First-principles data

When LaLuO3 in P3m1, no. 156 (under 6 GPa pressure) is calculated with r2SCAN meta-GGA, the calculated VBM–CBM gap is 4.57 eV. As measured, LaLuO3 (Pnma) has an optical gap of 5.6 eV (at an unstated temperature, on a single crystal).
We ran HSE06 hybrid DFT on NiCuAl2 in Fm-3m, no. 225 and found that its calculated VBM–CBM gap is 0.00 eV.
We ran HSE12s on WHf3Se8 in P-6m2, no. 187 (with the lattice vectors of WHf3S8) and found that its calculated VBM–CBM gap is 0.00 eV.
We ran HSE06 hybrid DFT on Mg2AuGaSe4 in I-42m (at 2 GPa) and found that its calculated VBM–CBM gap is 1.98 eV.
When Ca2Rh3Pd in R-3m is calculated with vdW-DF-cx, the calculated VBM–CBM gap is 0.00 eV.
We ran PBE0 on CoC2N2S2 in C2/m, no. 12 (remark: doubtful: the run may have ended in a false, metastable or unconverged electronic or spin state) and found that its calculated VBM–CBM gap is 2.47 eV. In experiments on CoC2N2S2 (C2/m), the band gap is 3.2 eV (powder, diffuse reflectance).
We ran HSE06 hybrid DFT on ScHfRuNi in F-43m, no. 216 and found that its calculated VBM–CBM gap is 0.00 eV.
We ran HSE06 hybrid DFT on beta-cristobalite-type GeO2 in I-42d, no. 122 and found that its calculated VBM–CBM gap is 5.86 eV. Experimentally, GeO2 (rutile, P42/mnm) has an optical gap of 5.35 eV (direct-allowed transition).
We ran r2SCAN meta-GGA on ordered Al0.5Sc0.5N in C2/m, no. 12 and found that its calculated VBM–CBM gap is 1.17 eV.
We ran GW (G₀W₀@r2SCAN) on CsScS2 in R-3m, no. 166 and found that its calculated VBM–CBM gap is 3.27 eV.
We ran r2SCAN meta-GGA on ordered Hf0.5Zr2.5N in C2, no. 5 and found that its calculated VBM–CBM gap is 0.00 eV.
When W in Cccm, no. 66 is calculated with HSE06 hybrid DFT, the calculated VBM–CBM gap is 0.00 eV. Measurements on W (phase not stated) find a band gap of 0 eV (a metal, no gap).
When SrPdAuAg in I-4m2, no. 119 (with the lattice vectors of CaPdAuAg) is calculated with PBEsol+SOC, the calculated VBM–CBM gap is 0.00 eV.
We ran WC on NaBO2 in Cmc2_1, no. 36 (uniaxial [010] strain of -1.5%) and found that its calculated VBM–CBM gap is 4.37 eV.
We ran r2SCAN meta-GGA on YAlF6 in Fm-3m, no. 225 ((001) plane strained biaxially by -1.5%) and found that its calculated VBM–CBM gap is 8.23 eV.
When GeSi8C in R3m, no. 160 (with the lattice vectors of SnSi8C) is calculated with HSE06 hybrid DFT, the calculated VBM–CBM gap is 0.00 eV.
We ran r2SCAN meta-GGA on PbCl2F in I4/mmm, no. 139 and found that its calculated VBM–CBM gap is 0.96 eV.
When Mn3FeAl4 in P4/mmm (+3% biaxial strain in the (110) plane, other dimensions held) is calculated with DFT-LDA, the calculated VBM–CBM gap is 0.00 eV.
When SnGe3SeS2Te in Pm, no. 6 is calculated with HSE06 hybrid DFT, the calculated VBM–CBM gap is 0.85 eV.
We ran v2-sregTM on Cd3Zn3S2Se4 in P3m1, no. 156 and found that its calculated VBM–CBM gap is 1.07 eV.
When YZrIr2Al in I-4m2 (-2.4% uniaxial strain along [001]) is calculated with r2SCAN meta-GGA, the calculated VBM–CBM gap is 0.00 eV.
We ran DFT-LDA on half-Heusler TiPdGe ((110) plane strained biaxially by -0.75%) and found that its calculated VBM–CBM gap is 0.70 eV.
We ran HSEsol on Zr4CO in P2/m, no. 10 and found that its calculated VBM–CBM gap is 0.00 eV.
When IrNiCuAl in F-43m, no. 216 is calculated with SOGGA11, the calculated VBM–CBM gap is 0.00 eV.
When KPtF6 in R-3, no. 148 is calculated with HSE06 hybrid DFT, the calculated VBM–CBM gap is 0.00 eV.
We ran SCAN0 on Na2ZnSiS2Se2 in Fmm2, no. 42 ((010) plane strained biaxially by +1.2%) and found that its calculated VBM–CBM gap is 3.00 eV.
When MgScCu2 in Fm-3m, no. 225 ((111) plane strained biaxially by +2%) is calculated with HSE06 hybrid DFT, the calculated VBM–CBM gap is 0.00 eV.
We ran HSE06 hybrid DFT on WTiSe3Te in P3m1 and found that its calculated VBM–CBM gap is 0.00 eV.
We ran DD-r2SCANH on Hg2SbPO4I2 in Pm, no. 6 and found that its calculated VBM–CBM gap is 2.95 eV.
We ran LC-ωPBE on Li2SiSe3 in Cc, no. 9 and found that its calculated VBM–CBM gap is 8.43 eV.
When Hg7Se6Te in R3m, no. 160 is calculated with DFT (PBEsol), the calculated VBM–CBM gap is 0.00 eV.
We ran DFT-LDA on Sc3In3Al2N8 in P2/m, no. 10 and found that its calculated VBM–CBM gap is 1.89 eV.